{"formula": "In4P2AsSb", "sg": "R3m", "case": "+0.8% biaxial strain in the (0001) plane", "xc": "LAK", "volume [Å³/atom]": 30}
{"formula": "Hf3NbN4", "sg": "#166", "case": "biaxially strained by -2% in the (0001) plane", "xc": "PBE", "lattice constant a [Å]": 3.128, "lattice constant c [Å]": 31.73, "density [g/cm³]": 12.68, "mean distance to the nearest neighbour [Å]": 2.228, "shortest distance from N to its first shell of neighbours [Å]": 2.209, "longest distance from N to its first shell of neighbours [Å]": 2.256}
{"formula": "Si3CO8", "sg": "#5", "xc": "PBE", "volume [Å³/atom]": 12}
{"formula": "GeSiN2O", "sg": "#8", "case": "-1.5% [100] uniaxial strain, lateral dimensions fixed", "xc": "HSE06@PBE", "calculated smallest direct gap [eV]": 5.005}
{"formula": "Pt6PbSb", "sg": "#123", "xc": "PBE", "remark": "doubtful", "density of states within about 0.2 eV of the Fermi level [states/eV per atom]": 0.521}
{"formula": "InBN2", "sg": "#115", "case": "+0.5% [110] uniaxial strain", "xc": "PBE", "volume [Å³/atom]": 10}
{"formula": "antifluorite potassium telluride", "experimental value": "volume = 46.50 Å³/atom (diffraction)", "xc": "MACE-MPA-0 (machine-learned potential)", "volume [Å³/atom]": 46}
{"formula": "PbSn", "sg": "#166", "case": "initial structure: R3m", "xc": "r2SCAN", "volume [Å³/atom]": 31}
{"formula": "TaWRh6", "sg": "#123", "xc": "TPSS", "density of states within about 0.2 eV of the Fermi level [states/eV per atom]": 0.601}
{"formula": "Cd2SSe", "sg": "R-3m", "xc": "PBE", "volume [Å³/atom]": 22}
{"formula": "MnFeNi2", "sg": "#47", "case": "+3.38% [001]/[010] shear strain", "xc": "SevenNet-l3i5 (machine-learned potential)", "energy relative to the unstrained cell [meV/atom]": 4.864, "shear stress [GPa]": 4.093}
{"formula": "Sr2SnS4", "sg": "#40", "case": "biaxially strained by +1.2% in the (010) plane", "xc": "HSE06@PBE", "calculated band gap [eV]": 3.5}
{"formula": "CdIn2SnO6", "sg": "#187", "xc": "PBE+D3", "remark": "doubtful: it includes the strain energy of another functional's geometry", "formation energy [eV/atom]": -1.3}
{"formula": "h-barium titanate", "case": "+1% [0001] uniaxial strain", "experimental value": "unstrained BaTiO3 (P63/mmc): volume = 13.21 Å³/atom (296 K, diffraction)", "xc": "PBE", "volume [Å³/atom]": 14}
{"formula": "FeSi-type AuBe", "xc": "LDA", "bulk modulus [GPa]": 178}
{"formula": "TaReS2Te2", "sg": "#156", "case": "biaxially strained by -0.75% in the (0001) plane", "xc": "PBE", "density of states within about 0.2 eV of the Fermi level [states/eV per atom]": 0.852}
{"formula": "CaPbHf2O6", "sg": "#123", "xc": "r2SCAN", "electron effective mass [m_e]": 0.70}
{"formula": "Pt2CuIn", "sg": "#123", "case": "+2% [100] uniaxial strain", "xc": "PW91", "density of states within about 0.2 eV of the Fermi level [states/eV per atom]": 0.269}
{"formula": "BaMnAsCl", "sg": "Cm", "case": "+3.6% biaxial strain in the (001) plane", "xc": "rev-vdW-DF2", "calculated band gap [eV]": 0.6}
{"formula": "Ga4Al2P5As", "sg": "#8", "xc": "PBE", "electron effective mass [m_e]": 0.16}
{"formula": "RbTl2Bi", "sg": "#225", "xc": "PW91", "density of states within about 0.2 eV of the Fermi level [states/eV per atom]": 0.181, "mean Fermi velocity [10⁵ m/s]": 5.644}
{"formula": "Ge3Cd3STe5", "sg": "#47", "xc": "r2SCAN", "remark": "doubtful: it includes the strain energy of another functional's geometry", "formation energy [eV/atom]": -0.2}
{"formula": "ZrPtS4", "sg": "#10", "case": "-1.5% [010] uniaxial strain", "xc": "HSE03", "remark": "doubtful: it includes the strain energy of another functional's geometry", "energy relative to the unstrained cell [meV/atom]": 3.533}
{"formula": "HfZrSi3", "sg": "Cc", "case": "-2.4% biaxial strain in the (001) plane", "xc": "PET-OMat-S (machine-learned potential)", "volume [Å³/atom]": 16}